Calculated properties

Crystal  Space group  Case  Theory  Theoretical energy gap [eV]  observed
SrBi2S6  P-31m  -  DFT-r2SCAN  0.23  -
NiPdF$_{6}$(11-20) slab  R-3, No. 148  7.4 Å thick film  HISS  4.01  -
VLaO$_{4}$(100) slab  P4/nbm, No. 125  11.5 Å thick film  DFT (LDA)  2.81  bulk VLaO4 (monoclinic monazite, P21/c): band gap = 3.4 eV (powder, 300 K, diffuse reflectance)
LiSb3O4Cl2  Amm2  (110) surface, 3.7 Å film  HISS  4.36  -
BiInTi$_{4}$N$_{2}$(11-20) slab  P-6m2, No. 187  6.4 Å thick film  DFT-r2SCAN  0.00  -
SnZrSe$_{4}$  Pmn2$_{1}$, No. 31  free-standing 2D crystal, 3L  r2SCAN+D3(BJ)  0.00  -
W$_{2}$ZrO$_{8}$  C2/c, No. 15  -  MS0  3.36  W2ZrO8 (P213): band gap = 4.0 eV (powder)
TaHf$_{2}$VC$_{4}$(11-20) slab  R-3m, No. 166  6.3 Å thick film  DFT-HSE06  0.00  -
BiSb3W2O12  Cm  -  DFT-PBEsol  1.44  -
YbCuSb2  -  (100) film, about 13 Å thick  DFT-HSE06  0.00  -
CuNaCsP  P2$_{1}$/m, No. 11  -  DD-RSH-CAM  1.73  -
Al$_{2}$Te$_{3}$(010) slab  Cc, No. 9  6.3 Å thick film  MGGAC  1.71  bulk Al2Te3 (phase not stated): band gap = 2.5 eV
Sc$_{5}$YS$_{6}$(010) slab  C2/m, No. 12  11.0 Å thick film  BEEF-vdW  0.00  -
AlRbO$_{2}$(110) slab  I-42d, No. 122  11.9 Å thick film  HSE12s  4.57  -
AgY$_{3}$Mg$_{2}$(110) slab  P4/mmm, No. 123  7.8 Å thick film  DFT-HSE06  0.00  -
Al$_{2}$S$_{2}$Se  I4$_{1}$md, No. 109  -  WC  2.78  -
VScO$_{3}$(001) slab  Pnma, No. 62  10.0 Å thick film  DFT-HSE06  2.26  -
H3OBr  R3m  sheet, 1 layer  rVV10  5.00  -
Zr2BTe  P63/mmc  (11-20) surface, 7.2 Å film  DFT-HSE06  0.00  -
CsBr  P63/mmc  (11-20) surface, 12.4 Å film  DFT-HSE06  4.66  bulk CsBr (Pm-3m): band gap = 7.3 eV
YScPd  P-62m  (10-10) surface, 18.3 Å film  r2SCAN-L  0.00  -
Mg5Rh4Pd  P4/mmm  (110) surface, 6.6 Å film  DFT-PBEsol  0.00  -
Pd$_{2}$TiHf$_{3}$  P4mm, No. 99  -  DFT-HSE06  0.00  -
TiHfN$_{2}$(001) slab  I4$_{1}$/amd, No. 141  4.4 Å thick film  DFT-PBEsol  0.00  -